Calculated properties

* Hf3VO8 [P-4m2]: PBEsol net moment 0.08 μB per atom
* ordered In$_{0.5}$Ga$_{0.5}$S, 2D sheet, using the InGaSe$_{2}$ cell parameters: PBEsol (remark: doubtful) electron affinity 4.85 eV
* InHF$_{2}$ [P4/mmm, #123], using the ScHF$_{2}$ cell parameters: PBE hole mass (harmonic mean over directions) 0.603 m_e
* ZrFe$_{6}$Ge$_{6}$ [P6/mmm, #191]: LDA (VWN) density of states within about 0.4 eV of the Fermi level 1.064 states/eV per atom, spin polarisation near the Fermi level -32.78 %, largest spin moment on one atom 1.560 μB [experiment: ordered moment = 1.96 μB (for Fe, 2 K, powder neutron diffraction)]